Calculated properties

| formula | symmetry | system | lab value | theory | volume [Å³/atom] |
|---|---|---|---|---|---|
| monoclinic MnPdP2O7 | C2/c | - | - | PBE+U | 14.2 |
| CuAu-ordered GaInP2 | P-4m2 | +2.4% biaxial strain in the (001) plane | - | GFN1-xTB (tight binding) | 24.6 |
| monoclinic ZrGeSi4N8 | Pm | - | - | SevenNet-l3i5+D3(BJ) (machine-learned potential) | 11.9 |
| monoclinic CdMg3O4 | Cm | - | - | SevenNet-0 (machine-learned potential) | 13.4 |
| hexagonal WC | P-6m2 | - | volume 10.38 Å³/atom (300 K, diffraction) | DFT (PBE) | 10.6 |
| Co3NiSi8 | C2/m | +1% uniaxial strain along [010] | - | r2SCAN meta-GGA | 12.6 |
| cubic Y3ScCu4 | Im-3m | under biaxial strain of +1% in the (111) plane | - | DFT (PBEsol) | 19.5 |
| tetragonal SrZrO3 | I4/mcm | -1% uniaxial strain along [110] | unstrained SrZrO3 (Pnma): volume 13.79 Å³/atom (diffraction) | DFT (PBE) | 14.1 |